Ca2 O3 Zn1 (space group Immm), (001) plane strained biaxially by +3.6%, remaining dimensions unchanged / DFT (PBE) / ⟨d$_{NN}$⟩: 2.314 Å / shortest O–neighbor distance in the first coordination shell: 2.282 Å / longest O–X distance (X = first-shell neighbor): 2.467 Å
B2 CsCl / DFT (PBE) (remark: doubtful) / directional harmonic mean hole mass ⟨1/m$_h$*⟩⁻¹: 1.534 m_0
Nb1 O8 Ti3 (space group Pmm2), +4.5% [010]/[100] shear strain / DFT (PBEsol) / E$_{strained}$ − E$_{unstrained}$: 2.325 meV atom⁻¹ / shear stress: 0.953 GPa
S1 Se1 Zr1 (space group P3m1) / DFT-LDA / E$_f$: -1.61 eV/atom
C40 TaGe$_2$, uniaxial ε_[0001] = +3%, ε$_⊥$ = 0 / optB88-vdW (remark: doubtful) / E$_{strained}$ − E$_{unstrained}$: 15.97 meV atom⁻¹
Mo (space group Im-3m), started as bcc / DFT (PBE) / DOS within ~0.2 eV of E$_F$: 0.627 states/eV per atom / average Fermi velocity: 7.723 10⁵ m/s
Ge1 O6 Sr2 Zr1 (space group Fm-3m) / DFT (PBE) / calculated E$_g$: 4.09 eV
Br1 Cl1 Tl2 (space group P4/mmm) / DFT (PBEsol) (remark: without LO-TO splitting) / top zone-centre optical mode: 77 cm^-1
alpha-PbO2-type GeO$_2$ / HSE06@PBE / calculated E$_g$: 3.12 eV; vs observed: GeO2 (rutile, P42/mnm): band gap 4.68 eV
Si3 Sn1 (space group P3m1), external pressure of 1 GPa / PET-OMat-S (machine-learned potential) (remark: without LO-TO splitting) / top zone-centre optical mode: 451 cm^-1
C1 Ge3 Si3 Sn1 (space group Pm), (001) plane strained biaxially by +3%, remaining dimensions unchanged / SCAN / DOS within ~0.2 eV of E$_F$: 0.113 states/eV per atom
PbTiBr6, sheet, +1.6% uniaxial strain along a shortest lattice vector / DFT (PBEsol) / E$_{vac}$ − E$_{VBM}$: 6.67 eV
nickeline (NiAs), relaxed from P63/mmc / SevenNet-l3i5 (machine-learned potential) / E$_f$: -0.30 eV/atom; vs observed: formation enthalpy -72 kJ/mol (hexagonal, 298 K)
C2 Si1 Ti1 (space group P-4m2) / r2SCAN+rVV10 / E$_f$: -0.18 eV/atom
PbSO3 (space group P21/m), +2.25% biaxial strain in the (010) plane / PET-MAD-S 1.6 (machine-learned potential) / E$_{strained}$ − E$_{unstrained}$: 4.549 meV atom⁻¹ / average in-plane stress (tensile positive): 2.038 GPa
hcp Ag, +0.75% equibiaxial strain in (11-20) / DFT (r2SCAN) (remark: doubtful: the k-mesh, or the interpolation on it, may be too coarse) / lattice parameter c: 4.772 Å / ⟨d$_{NN}$⟩: 2.891 Å / shortest Ag–neighbor distance in the first coordination shell: 2.891 Å / longest Ag–X distance (X = first-shell neighbor): 2.922 Å; vs observed: unstrained Ag (P63/mmc): a = 2.93, c = 4.79 Å (diffraction)
S1 Se1 W1, two-dimensional structure, +1.5% uniaxial strain along the shortest lattice vector / HSE06@PBE (remark: doubtful) / electron affinity (EA): 3.34 eV
C1 Hf4 N7 Ti4 (space group Amm2) / DFT (PBEsol) / longest Hf–X distance (X = first-shell neighbor): 2.245 Å
Hf2 Na1 O6 Sc1 (space group I-42m) / DFT (PBEsol) / calculated E$_g$^dir: 3.138 eV
Cd2SeS (space group P-4m2), +1.5% biaxial strain in the (001) plane / SevenNet-0 (machine-learned potential) / wavenumber of the lowest-lying optical phonon at the Brillouin zone centre (negative if imaginary): 51.19 cm^-1
Ge1 Si3 Sn2 (space group I-4m2) / SevenNet-l3i5 (machine-learned potential) / atomic volume: 25.8 A^3/atom
C2 Ti1 Zr1 (space group P4/mmm), lattice parameters set to TiTaC$_2$ values / DFT-LDA / calculated E$_g$: 0.00 eV
Ag1 As1 Sr1 (space group P6$_3$/mmc) / MACE-MPA-0 (machine-learned potential) (remark: without LO-TO splitting) / top zone-centre optical mode: 167 cm^-1
Al4GaP4Sb (space group Cm), -4.5% biaxial strain in the (001) plane, other dimensions held / DFT (PBE) / ⟨d$_{NN}$⟩: 2.341 Å / shortest Al–neighbor distance in the first coordination shell: 2.308 Å / longest Al–X distance (X = first-shell neighbor): 2.584 Å
C1 Ca1 F1 K1 O3 (space group P-6m2) / GLLB-SC (remark: doubtful) / electron effective mass m*: 1.88 m_0
Hf1 Pb3 Se9 Zr2 (space group P3m1) / optB88-vdW (remark: doubtful: it includes the strain energy of another functional's geometry) / E$_f$: -0.87 eV/atom
BaSrRu2O6 (space group Imm2), -1.5% uniaxial strain along [010] / AM05 / net spin moment: 0.20 μB/atom
Ag5 Au1 Cl6 (space group R3) / GFN1-xTB (tight binding) / atomic volume: 27.7 A^3/atom
rock-salt HfN (space group Fm-3m) / r2SCAN+rVV10 / c$_{44}$: 129.3 GPa / ν$_H$: 0.252 / v$_L$ (polycrystal): 6.105 km s⁻¹ / speed of sound (shear waves, polycrystal): 3.514 km s⁻¹ / Debye temperature from elastic constants: 514.6 K; vs observed: C44 150 GPa (295 K, neutron scattering), Poisson's ratio 0.28 (sound velocity), Debye temperature 291 K (NaCl type, 298 K, diffraction, X-ray Debye-Waller factors)
Ti$_3$C$_2$ MXene (space group P6$_3$/mmc) / DFT (r2SCAN) / unit-cell parameter a: 3.067 Å / lattice parameter c: 15.13 Å / ρ: 4.516 g cm⁻³ / ⟨d$_{NN}$⟩: 2.091 Å
Ge4 S1 Se1 Te2 (space group Pm) / r2SCAN+rVV10 / atomic volume: 24.9 A^3/atom
Ge3 Si5 (space group P-43m) / DFT-LDA / atomic volume: 20.8 A^3/atom